Simulation summary

Q: What does r2SCAN give for Fe4Ir [I4/m, #87] (biaxially strained by +2.4% in the (100) plane, cell otherwise fixed)?
A: The magnetic moment per atom is 2.4 μB/atom.

Q: What does vdW-DF-cx give for Ta2W3N5 [Amm2, #38]?
A: The DOS within ~0.2 eV of E_F is 0.384 states/eV per atom.

Q: What does PBEsol give for HfSiO4 [F-43m]?
A: The lowest optical-branch frequency at the BZ center (negative for an imaginary mode) is 49.41 cm-1, the average high-frequency dielectric constant is 2.256, the polarization-averaged long-wavelength refractive index is 1.502 and the refractive index difference n_e − n_o is 0.000.
In experiments on HfSiO4 (phase not stated), the electronic permittivity is 3.8.

Q: What does PBEsol give for BeCd3SeTe3 [Amm2, #38] (with the lattice vectors of BeZn3SeTe3)?
A: The computed band-gap energy is 1.2 eV.

Task: estimate the HSE06 result for ordered W1.5Mo1.5Ni [P4mm, #99].
Answer: DOS within ~0.2 eV of E_F 0.629 states/eV per atom

Task: estimate the PBEsol result for W2IrPtNi2 [P4mm, #99] (with the lattice vectors of W2CoPtNi2).
Answer: K_0 368 GPa

Task: estimate the HSE06 result for Sc2Ti2O7 [Fd-3m, #227].
Answer: computed band-gap energy 4.0 eV

Q: What does PET-OMat-S (machine-learned potential) give for UIrSi2 [Immm, #71]?
A: The Hill shear modulus is 54.35 GPa, the Young's modulus (Voigt–Reuss–Hill average) is 145.4 GPa, the polycrystalline Poisson's ratio ν (Hill average) is 0.338, the polycrystalline longitudinal sound velocity is 4.411 km s⁻¹, the polycrystalline shear wave velocity is 2.181 km s⁻¹ and the Θ_D (elastic) is 279.8 K.

Q: What does SevenNet-l3i5 (machine-learned potential) give for TaNbNi [Fmmm, #69] (remark: without LO-TO splitting)?
A: The ω_max(Γ) is 322 cm-1.

Q: What does HISS give for LaIrFeB2 [I-4m2, #119] (with the lattice vectors of ScIrFeB2)?
A: The DOS within ~0.2 eV of E_F is 0.242 states/eV per atom.

Q: What does mBJ give for NaSeO2F [P21/m, #11]?
A: The average electron effective mass is 2.96 m₀.

Q: What does MACE-MPA-0 (machine-learned potential) give for CoRu2Pd [P4/mmm, #123] (remark: without LO-TO splitting)?
A: The ω_max(Γ) is 196 cm-1.

Task: estimate the r2SCAN result for Fe3N [P6322] (spins parallel).
Answer: highest spin moment of any atom 2.567 Bohr magnetons
Measurements on Fe3N (P6322) find an ordered moment of 2.2 μB (powder, for Fe, 4.2 K, time-of-flight neutron diffraction).

Q: What does r2SCAN give for TiTaCo2Al4 [Pmm2, #25] (+1.5% (010) biaxial strain)?
A: The DOS within ~0.2 eV of E_F is 0.404 states/eV per atom, the strain energy is 5.413 meV per atom and the mean in-plane normal stress in the tension-positive convention is 3.978 GPa.

Task: estimate the PBEsol result for WPt2Co [Cmcm, #63] (P = 2 GPa).
Answer: magnetic moment per atom 0.1 μB/atom

Task: estimate the HSE06 result for KCoF3 (potassium cobalt trifluoride) [P4/mmm, #123] (-0.75% uniaxial strain parallel to [001]) (remark: doubtful: the run may have ended in a false, metastable or unconverged electronic or spin state).
Answer: highest spin moment of any atom 2.769 Bohr magnetons
Experimentally, unstrained KCoF3 (P4/mmm) has an ordered moment of 3.33 μB (powder, for Co, neutron diffraction).

Task: estimate the Stillinger-Weber (force field) result for CdHgZn2S4 [I-42m, #121] (-2% uniaxial strain parallel to [001]).
Answer: strain energy 1.907 meV per atom and axial stress under uniaxial loading (tensile positive) -1.355 GPa

Task: estimate the r2SCAN result for TaCuGa2 [P4/mmm, #123].
Answer: K_0 160 GPa

Q: What does r2SCAN give for MgCuZn4O6 [P3, #143]?
A: The magnetic moment per atom is 0.1 μB/atom.

Task: estimate the HSE06 result for NaScSn2O6 [R3, #146].
Answer: computed band-gap energy 4.0 eV

Q: What does r2SCAN give for BaAgCuSe2 [Cmme, #67] (remark: doubtful)?
A: The average electron effective mass is 0.48 m₀.

Task: estimate the LDA result for ZnP2 [R3m].
Answer: volume 15 A^3/atom
When ZnP2 (P43212) is measured, the volume is 19.82 Å³/atom (diffraction).

Q: What does r2SCAN+D3(BJ) give for C6H8N2O2 [P21/c, #14] (P = 1.5 GPa)?
A: The lowest optical-branch frequency at the BZ center (negative for an imaginary mode) is 63.55 cm-1.

Q: What does LDA give for Ti2NiZn5 [I4/mmm, #139]?
A: The computed band-gap energy is 0.0 eV.